DFT results

formula & space group & system & functional & result & experimental value \\
\hline
rutile germanium dioxide & P4$_{2}$/mnm, No. 136 & - & PBE+D3(BJ)-ATM & calculated minimum direct band gap 1.384 eV & band gap = 4.68 eV (rutile, 10 K, optical absorption) \\
Y2Se3 & - & sheet & vdW-DF-cx & electron affinity 4.67 eV & - \\